Simulation summary

ordered Rb0.5K0.5ClF6 (space group R-3), +2% biaxial strain in the (11-20) plane by PET-OMat-S (machine-learned potential) → volume per atom 16.4 A^3/atom
TaW2 (space group P63/mmc) by r²SCAN → volume per atom 17.3 A^3/atom
CoGaAl2 (space group Cmcm), -2% biaxial strain in the (010) plane by r²SCAN → volume per atom 13.5 A^3/atom
AmO2 (americium(IV) oxide) (space group I41/amd) by GGA-PBEsol → volume per atom 16.6 A^3/atom; vs experiment: AmO2 (Fm-3m): volume 12.95 Å³/atom (diffraction)
C2Cl4N3As (space group Cmcm) by r2SCAN+D3(BJ) → volume per atom 20.0 A^3/atom
YZn2Ga6 (space group P6/mmm) by PET-OMat-S (machine-learned potential) → volume per atom 19.0 A^3/atom
MoSeTe (space group Cm) by r2SCAN+rVV10 → volume per atom 23.3 A^3/atom
Mg8Cu5AuGe2 (space group C2/m) by GGA-PBEsol → volume per atom 16.2 A^3/atom